Calculated properties

W2MoO9 (space group Cmmm)
functional: DFT (LDA)
calculated band gap: 0.24 eV

NiIrGeSi (space group Pmc21)
functional: DFT-PBEsol
calculated band gap: 0.00 eV

AlGaInP3 (space group Cm), P = 4 GPa
functional: GW (G0W0@PBE)
calculated band gap: 2.13 eV

rhodochrosite (manganese(II) carbonate) (space group R-3c), +1% [11-20] uniaxial strain
functional: PBE+U
calculated band gap: 3.86 eV

rammelsbergite (nickel diarsenide) (space group Pnnm), under biaxial strain of -1.6% in the (001) plane
functional: r²SCAN+rVV10
calculated band gap: 0.00 eV
measured: unstrained NiAs2 (β, rammelsbergite, marcasite type, Pnnm): band gap = 0.05 eV (ceramic, approximate thermal gap from 400-500 K data, sintered sample, resistivity versus temperature)

mercury oxide (space group Imm2)
functional: PBE0
remark: doubtful: the step to a band edge, which was taken from another method's bands, may not hold here
calculated band gap: 1.17 eV
measured: HgO (Pnma): band gap = 2.2 eV (at an unstated temperature)

hexagonal zinc telluride (space group P63mc)
functional: HSE06@PBE
calculated band gap: 2.26 eV
measured: ZnTe (P63mc): band gap = 2.3 eV (nanostructure, micro-photoluminescence of single nanowires at room temperature)

fcc ruthenium metal
functional: RPBE
calculated band gap: 0.00 eV
measured: Ru (hexagonal, P63/mmc): band gap = 0 eV (a metal, no gap)

stannous sulfate, freestanding sheet, ε_biax = +0.5% in plane
functional: DFT-PBE
calculated band gap: 4.43 eV

HgCs2S2O6 (space group R-3m)
functional: SCAN
calculated band gap: 2.04 eV

Sb4S2TeSeI4 (space group Pm), shear strain of +3.6% between the [010] and [100] directions
functional: HSE06@PBE
calculated band gap: 1.66 eV

AlInScN3 (space group I4mm), under biaxial strain of +1.5% in the (001) plane
functional: mBJ
calculated band gap: 1.79 eV

ordered SnS0.5Se0.5 (space group Pmn21), (010) in-plane biaxial strain of +2%, no out-of-plane cell relaxation
functional: HSEsol
calculated band gap: 1.28 eV

InAlCO (space group R3m), P = 20 GPa
functional: HSE06+SOC
calculated band gap: 0.00 eV

ordered Zr0.5Ti0.5Se2 (space group Cmmm)
functional: HSE03
calculated band gap: 0.22 eV

ordered PtS0.75Se1.25 (space group P3m1), shear strain of +1.5% between the [0001] and [1-100] directions
functional: MS2
calculated band gap: 0.00 eV

hexagonal tungstic oxide (space group P6/mmm)
functional: PBE0@PBE
calculated band gap: 2.83 eV
measured: WO3 (hexagonal, P6/mmm): band gap = 2.74 eV (nanostructure, UV-vis diffuse reflectance)

Bi2Te2S, freestanding sheet
functional: HSE06@PBE
calculated band gap: 1.69 eV

Cu3Mn2 (space group C2/m)
functional: PW91
calculated band gap: 0.00 eV

GeSc2SeTe3 (space group Imm2), P = 0.5 GPa
functional: DFT-HSE06
remark: doubtful: the k-points may have missed a band edge, or a crossing of bands
calculated band gap: 0.75 eV

InAg7O4 (space group C2/m), +2.25% biaxial strain in the (001) plane
functional: DFT-PBE
calculated band gap: 0.00 eV

In6N2As3Sb (space group P3m1), -2% [11-20] uniaxial strain
functional: DFT (LDA)
calculated band gap: 0.00 eV

Zn2CdO3 (space group P63mc), +0.8% [0001] uniaxial strain
functional: DFT-r2SCAN
calculated band gap: 0.53 eV

NbVTaCN2 (space group Amm2), under biaxial strain of +1.5% in the (010) plane
functional: DFT-r2SCAN
calculated band gap: 0.00 eV